HSE06@PBE gives Hf2Si3C5 (space group No. 156) (ε_biax = +2% in the (11-20) plane) a calculated lowest direct bandgap of 1.968 eV.
DFT-PBE gives ordered Cd0.25Zn0.75O (space group No. 6) (using the MgZn3O4 cell parameters) a calculated lowest direct bandgap of 0.375 eV. Measurements on Cd0.25Zn0.75O (alloy, P63mc) find a band gap of 2.46 eV (film, near-band-edge luminescence).
PBE0@PBE gives ordered In0.5Ga0.5Se (space group No. 160) ((0001) biaxial strain, ε∥ = -2.4%, ε⊥ = 0) a calculated lowest direct bandgap of 1.880 eV.
HSE06@PBE predicts that zinc-blende ZnS (space group No. 216) (ε_biax = +1% in the (111) plane) has a calculated lowest direct bandgap of 3.276 eV. Measurements on unstrained ZnS (F-43m) find a band gap of 3.7 eV (295 K, optical transmission).
GLLB-SC predicts that ordered Mg0.5Zn0.5O (space group No. 156) (uniaxial [0001] strain of +0.75%) has a calculated lowest direct bandgap of 3.600 eV. Measurements on Mg0.5Zn0.5O (alloy, P63mc) find a band gap of 4.5 eV (film).
HSE06@PBE gives PbSnF4 (space group C2221) (+1% biaxial strain in the (010) plane) a calculated lowest direct bandgap of 4.170 eV. When unstrained PbSnF4 (fluorite, Fm-3m) is measured, the band gap is 3.5 eV (quenched to room temperature).
HSE06@PBE gives a sheet of Y2Se3 a calculated lowest direct bandgap of 3.506 eV.
TASK predicts that ordered CdTe0.25Se0.75 (space group No. 215) (using the Hg4TeSe3 cell parameters) has a calculated lowest direct bandgap of 1.811 eV.
PBE+D3(BJ) gives wurtzite-derived ZnSiN2 (uniaxial [100] strain of +0.5%) a calculated lowest direct bandgap of 3.684 eV.
DFT-HSE06 gives Sr2LaTaO6 (space group No. 25) a calculated lowest direct bandgap of 4.143 eV.
DFT-PBE predicts that Ga2Al3Sb2As3 (space group No. 8) has a calculated lowest direct bandgap of 0.997 eV.
DFT-HSE06 predicts that PbGe3Se4 (space group Cm) (+2% biaxial strain in the (010) plane) has a calculated lowest direct bandgap of 0.616 eV.
B3PW91 gives cubic ZnSe (uniaxial [111] strain of -1%) a calculated lowest direct bandgap of 2.510 eV. Experiment gives unstrained ZnSe (sphalerite, F-43m) a band gap of 2.58 eV (at Γ).
DFT-r2SCAN gives AlGa2As3 (space group No. 119) (using the AlGa2P3 cell parameters) a calculated lowest direct bandgap of 1.829 eV.
DFT-PBE gives InGaZnO4 (space group No. 160) (uniaxially strained by +1% along [11-20], zero transverse strain) a calculated lowest direct bandgap of 1.039 eV. Measurements on unstrained InGaZnO4 (R-3m) find a band gap of 3.5 eV (single crystal).
HSE06@PBE predicts that ordered Hf0.5Zr0.5O2 (space group No. 7) has a calculated lowest direct bandgap of 6.235 eV.